According to GFN1-xTB (tight binding), ordered Sn₀.₅Ge₀.₅ [P6₃mc, No. 186] (+1.2% uniaxial deformation along [0001]) has a lowest optical phonon at the zone centre (negative if imaginary) of 30.08 cm⁻¹. At the PET-OMat-S (machine-learned potential) level, CoAgAl₂ [P4/mmm, No. 123] (-3.6% biaxial strain parallel to (001), zero out-of-plane strain) shows a lowest optical phonon at the zone centre (negative if imaginary) of 101.6 cm⁻¹. At the PET-OMat-S (machine-learned potential) level, Zr₂NbN₃ [Cmcm, No. 63] shows an energy relative to the I4/mmm order of 6.612 meV/atom. At the r²SCAN level, TaPt₃Se₈ [P2/m, No. 10] (remark: doubtful: the average over energy may be far from the value at the Fermi level itself, and can even change the other way) shows a density of states within about 0.4 eV of the Fermi level of 0.332 states/eV per atom. At the r²SCAN level, Ge₂SiC₃ [Cm, No. 8] shows a density of states within about 0.2 eV of the Fermi level of 0.196 states/eV per atom. According to PBE+D3(BJ), WSSe [P-6m2, No. 187] has a density of 8.783 g/cm³, a mean distance to the nearest neighbour of 2.462 Å, a lattice constant a of 3.214 Å, a lattice constant c of 24.93 Å and a mean distance from the W site to its 6 nearest neighbours of 2.471 Å. At the MACE-MPA-0 (machine-learned potential) level, ZrOS [F-43m, No. 216] shows a volume of 16.1 Å³/atom. Experimentally, ZrOS (P213) has a volume of 15.40 Å³/atom (diffraction). At the GGA-PBEsol level, ZnSnPAs [I212121] (-0.75% uniaxial strain along [001]) shows an energy relative to the unstrained cell of 0.301 meV/atom and a uniaxial stress, positive in tension of -0.498 GPa. According to Stillinger-Weber (force field), Zn2SSe [P3m1] (at 3 GPa) (remark: without LO-TO splitting) has a top optical phonon of 475 cm-1. At the CHGNet 0.3.0+D3(BJ) (machine-learned potential) level, antifluorite Li₂S [Fm-3m, No. 225] (+1% biaxial strain parallel to (001)) shows a volume of 14.3 Å³/atom. As measured, unstrained Li2S (Fm-3m) has a volume of 15.62 Å³/atom (diffraction). According to GGA-PBE, MnFe₄B₂P [I4/mcm, No. 140] has a net moment of 1.06 μB/atom. Experiment gives MnFe4B2P (alloy, tetragonal Cr5B3 type, I4/mcm) a saturation moment per atom of 0.9387 μB (5 K, SQUID magnetometry). According to GGA-PBEsol, ordered ZnSe₀.₅Te₀.₅ [P-4m2, No. 115] (remark: doubtful) has a static permittivity of 11.5. At the DFT-LDA level, NaGa₄ [I4/mmm, No. 139] shows a density of states within about 0.2 eV of the Fermi level of 0.222 states/eV per atom. At the GGA-PBE level, hexagonal KLiSO₄ shows a volume of 14.7 Å³/atom. In experiments on KLiSO4 (P63), the volume is 14.12 Å³/atom (diffraction). According to GGA-PBE, ZrN [P6₃/mmc, No. 194] (sheared by +2.25% between the [11-20] and [0001] axes) has a mean distance to the nearest neighbour of 2.273 Å, a shortest distance from N to its first shell of neighbours of 2.273 Å and a longest distance from N to its first shell of neighbours of 2.315 Å. According to GGA-PBEsol, Rb3BrI2 [P4/mmm] has a volume of 38.9 Å³/atom.